Computed values

Task: estimate the r2SCAN result for Ca3(CN2)S2 [P-3m1].
Answer: formation energy from the elements -1.72 eV/atom

Q: What does r2SCAN+rVV10 give for Sc₂CBr₂ [P3m1]?
A: The formation energy from the elements is -1.45 eV/atom.

Q: What does PBE give for Cu₅Sr [P6/mmm]?
A: The formation energy from the elements is -0.07 eV/atom.

Task: estimate the PBE result for Ru₂BaGe₂ [I4/mmm].
Answer: formation energy from the elements -0.44 eV/atom

Q: What does r2SCAN+rVV10 give for K2PdO2 [Immm]?
A: The formation energy from the elements is -1.23 eV/atom.

Q: What does r2SCAN give for Pt₄Gd₃Ba [Pmmn]?
A: The formation energy from the elements is -1.15 eV/atom.

As measured, TiO2 (I41/amd) has a formation enthalpy of -941.4 kJ/mol (anatase, 298 K).
Task: estimate the r2SCAN+rVV10 result for anatase titanium dioxide.
Answer: formation energy from the elements -3.37 eV/atom

Task: estimate the r2SCAN result for Al₆ThSmLa [R3m].
Answer: formation energy from the elements -0.50 eV/atom

In experiments on Pt2Si (I4/mmm), the formation enthalpy is -190 kJ/mol, or -0.64 eV/atom (298.15 K, calorimetry).
Task: estimate the r2SCAN+rVV10 result for Pt2Si [I4/mmm].
Answer: formation energy from the elements -0.75 eV/atom

As measured, CsCdBr3 (P63/mmc) has a formation enthalpy of -743 kJ/mol (powder, 298.1 K, solution calorimetry).
Q: What does r2SCAN+rVV10 give for CsNiCl3-type cesium cadmium bromide?
A: The formation energy from the elements is -1.50 eV/atom.

Q: What does r2SCAN give for MnCuSb [F-43m]?
A: The formation energy from the elements is -0.13 eV/atom.

Q: What does r2SCAN+rVV10 give for TlCo₂Th₂ [Pmmn]?
A: The formation energy from the elements is -0.16 eV/atom.

Q: What does r2SCAN give for Rh₃TeS [R3]?
A: The formation energy from the elements is -0.28 eV/atom.

Task: estimate the r2SCAN result for Nb5SiSb2 [I4/mcm].
Answer: formation energy from the elements -0.45 eV/atom

Task: estimate the r2SCAN result for Al₆ZrSc [Fm-3m].
Answer: formation energy from the elements -0.50 eV/atom

Task: estimate the r2SCAN result for La2RhPd [Amm2].
Answer: formation energy from the elements -0.82 eV/atom